{"formula": "HfZrNbVN4", "sg": "P1, no. 1", "xc": "r2SCAN+rVV10", "near-Fermi-level density of states (DOS, window half-width ≈ 0.4 eV) [states/eV per atom]": 0.248}
{"formula": "intermetallic MoAl4", "sg": "Cm, no. 8", "case": "substitutional tin on the molybdenum site (10-fold site), 1 of 6 replaced", "xc": "r2SCAN", "near-Fermi-level density of states (DOS, window half-width ≈ 0.4 eV) [states/eV per atom]": 0.243}
{"formula": "intermetallic CaRhSn2", "sg": "Cmcm, no. 63", "case": "(001) face, film 7.5 angstroms in thickness", "xc": "LDA", "remark": "doubtful", "near-Fermi-level density of states (DOS, window half-width ≈ 0.2 eV) [states/eV per atom]": 0.544}
{"formula": "MgVO3", "sg": "Cmcm", "case": "(010) surface, 5.1 Å film", "xc": "PBEsol", "E_surf [J m⁻²]": 0.82}
{"formula": "LiHfPtAl", "sg": "F-43m", "xc": "PBEsol", "unit-cell edge length a [Å]": 6.263}
{"formula": "BaAuSbTe3", "sg": "P21/m, no. 11", "case": "(010) face, film 4.4 angstroms in thickness", "xc": "vdW-DF2", "electron affinity (EA) [eV]": 4.03}
{"formula": "Cu2ZnSiSe4 (copper zinc silicon selenide)", "sg": "Pmn21, no. 31", "xc": "r2SCAN", "unit-cell edge length a [Å]": 7.738, "b-axis lattice constant [Å]": 6.771, "c-axis length [Å]": 6.451, "lab value": "a = 7.83, b = 6.737, c = 6.449 Å (295 K, X-ray powder diffraction, on the paper's own axes)"}
{"formula": "shcherbinaite (vanadia)", "case": "substitutional sodium on the vanadium site, 1 of 8 replaced", "xc": "LDA", "remark": "doubtful: it includes the strain energy of another functional's geometry", "energy of substitution [eV]": 8.85}